Calculated properties

Crystal & Space group & Case & Method & Remark & Result & experiment \\
\hline
Sc4AlN5 & R-3m & - & MACE-MPA-0 (machine-learned potential) & - & compression modulus 209 GPa & - \\
tetragonal IrMo$_2$Al & P4/mmm & - & DFT (PBEsol) & - & E$_f$ -0.2 eV atom⁻¹ & - \\
Ag2CuSn & P21/m & +3% biaxial strain in the (100) plane & PET-OMAD-S (machine-learned potential) & - & E$_{strain}$ 7.816 meV per atom; average in-plane stress (tensile positive) 2.443 GPa & - \\
willemite-II Si$_3$N$_4$ & I$\bar{4}$3d & - & HSE06@PBE & - & calculated electronic band gap 5.5 eV & Si3N4 (amorphous): band gap 5.0 eV (approximate value) \\
Li7BiO6 & R3 & - & r²SCAN+SOC & - & atomic volume 10 Å³ per atom & - \\
tetragonal RbInS$_2$ & I4/mcm & - & DFT (PBEsol) & - & E$_f$ -0.9 eV atom⁻¹ & - \\
CdZn3S4 & P3m1 & -1.2% uniaxial strain along [1-100] & HSE06@PBE & - & calculated electronic band gap 2.6 eV & Cd0.25Zn0.75S (alloy, P63mc): band gap 3.2 eV (film, optical absorption) \\
cubic CaSiO$_3$ perovskite & - & - & DFT (PBEsol) & - & E$_f$ -2.9 eV atom⁻¹ & CaSiO3 (β (wollastonite), P-1): formation enthalpy -378.6 kcal/mol, or -3.284 eV/atom (298 K) \\
chalcopyrite ZnSnAs$_2$ & - & under an applied pressure of 6 GPa & r²SCANh & - & calculated electronic band gap 1.1 eV & ZnSnAs2 (I-42d) at ambient pressure: band gap 0.7 eV (polycrystal, thermal gap from Arrhenius slope of high-temperature conductivity) \\
tetragonal SnSc$_2$S$_2$Te$_2$ & I$\bar{4}$m2 & - & DFT (PBE) & - & atomic volume 27 Å³ per atom & - \\
2H-WSe$_2$ & - & +2% biaxial strain parallel to (0001) & DFT-LDA & - & E$_{strain}$ 11.44 meV per atom; average in-plane stress (tensile positive) 4.565 GPa & - \\
siderite (FeCO$_3$) & - & +1% biaxial strain parallel to (11$\bar{2}$0) & SevenNet-0 (machine-learned potential) & - & E$_{strain}$ 0.871 meV per atom; average in-plane stress (tensile positive) 1.353 GPa & - \\
hexagonal YCoP & P6$_3$/mmc & - & DFT (PBE) & - & largest local spin magnetic moment μ$_{spin}$ 0.210 μB & - \\
trigonal ordered Cd$_{0.5}$Zn$_{0.5}$S & P3m1 & uniaxial strain ∥ [1$\bar{1}$00]: -3.6% & PBE+D3(BJ) & - & E$_{strain}$ 4.770 meV per atom; σ$_{uniaxial}$ (tensile > 0) -1.837 GPa & - \\
rhombohedral GaAlO$_3$ & R3 & - & PBE+D3 & doubtful & harmonic average of the effective mass of holes over crystal directions 1.808 m_0 & - \\
orthorhombic RuPtNi$_6$ & Pmm2 & - & DFT (PBEsol) & - & net spin moment 0.6 μB/atom & - \\